Simulation summary

[r2SCAN] LaPrFeN2 in Pnma: volume = 17.3 Å³ per atom
[r2SCAN] Mn4CoPd3 intermetallic in Im-3m: volume = 14.3 Å³ per atom
[PBEsol] Mg2Nb2Ag5In in P4mm: volume = 17.9 Å³ per atom
[HSEsol] CrNbO4 in P-1: volume = 10.4 Å³ per atom
[HSE06+D3] Mg3PN in R-3: volume = 15.2 Å³ per atom
[r2SCAN] Al2Sr4NaB8O18Cl3 in P4_2nm: volume = 12.9 Å³ per atom
[r2SCAN+rVV10] Sr2GeI2 in P2_1/m: volume = 36.2 Å³ per atom
[r2SCAN+U] Na2VMoO6 in P1: volume = 11.1 Å³ per atom
[r2SCAN] Al4Bi4SrBa7O24 in P-43m: volume = 13.3 Å³ per atom
[r2SCAN] barium strontium molybdenum nitride BaSr4MoN4 in P4/nbm: volume = 25.7 Å³ per atom
[HSEsol] Si31C33 in P-43m: volume = 10.0 Å³ per atom
[r2SCAN] Sr3Mg6Sn2Si3 in P63/m: volume = 25.2 Å³ per atom
[r2SCAN] Mo2SiP in P-6m2: volume = 14.6 Å³ per atom
[PBEsol] Sc6SiN4 in I4/mmm: volume = 13.2 Å³ per atom
[r2SCAN] LaNb3O6 in P-62m: volume = 13.6 Å³ per atom
[r2SCAN+rVV10] potassium barium bismuth oxide K3BaBi4O12 in Im-3m: volume = 14.9 Å³ per atom
[r2SCAN] Sr7Pb2Be6Ti8O31 in C2: volume = 11.2 Å³ per atom
[r2SCAN] bismuth indium selenide BiInSe2 in R-3m: volume = 28.7 Å³ per atom
[HSE06] Bi2O2Se in I4/mmm: volume = 18.4 Å³ per atom [experiment: volume 18.49 Å³/atom (diffraction)]
[r2SCAN] iron iridium boride Fe2IrB in I-4: volume = 11.1 Å³ per atom
[r2SCAN+rVV10] WGa4O6Se2 in Pm: volume = 12.9 Å³ per atom
[r2SCAN] magnesium ruthenium selenide MgRuSe4 in P2_1/c: volume = 20.0 Å³ per atom
[HSE06] InCdSrSbO6 in R3: volume = 13.7 Å³ per atom
[r2SCAN] SbCl3 in R-3c: volume = 28.6 Å³ per atom